We ran PBEsol on Zn3Cd3Se5Te [P3m1, no. 156] (ε_biax = -0.8% in the (0001) plane) and found that its strain energy is 1.230 meV/atom and its mean in-plane stress σ∥ (positive = tensile) is -0.778 GPa. When scheelite-type NaO4I [I41/a] (-1% biaxial strain in the (001) plane) is calculated with PBEsol (remark: without LO-TO splitting), the ω_max(Γ) is 814 cm^-1. Experimentally, unstrained NaO4I (I41/a) has a highest zone-centre phonon of 847.3 cm⁻¹ (powder, 293 K, Raman). We ran PBEsol on Mn3CoFe2 [P2/m, no. 10] (at p = 4 GPa) and found that its unit cell dimension a is 4.212 Å, its unit cell dimension b is 2.412 Å, its length of lattice vector c is 5.933 Å, its mass density is 9.243 g/cm^3, its average distance from each atom to its closest neighbor is 2.404 Å and its minimum first-shell coordination distance d_min of Mn is 2.404 Å. When IrCuAg2Co2 [C2/m, no. 12] is calculated with HSE06, the total magnetic moment per atom is 0.86 μ_B/atom. We ran PBEsol on PbRbCl3 [I4/mcm, no. 140] and found that its total energy with respect to the R-3c structure is -0.27 meV/atom. We ran HSE06+D3 on CO [Pnma] (at 2 GPa) and found that its average volume per atom is 16.8 Å3/atom. We ran HSE06+D3 on N [Cmcm] (at 3 GPa) and found that its computed Eg (direct) is 8.929 eV and its reciprocal of the direction-averaged inverse hole effective mass is 3.423 mₑ. Experimentally, N2 (Pa-3) has an optical gap of 8.5 eV (film, 6 K, VUV absorption). We ran HSE06+D3(BJ) on C8H9NSe [P-1] (-0.75% biaxial strain in the (001) plane) and found that its computed band gap is 2.91 eV.